First-principles data

## indium nitride, +1% biaxial strain in the (10-10) plane
SevenNet-l3i5+D3(BJ) (machine-learned potential) results
volume: 16.0 Å³ per atom
experimental value: unstrained InN (P63mc): volume 15.39 Å³/atom (diffraction)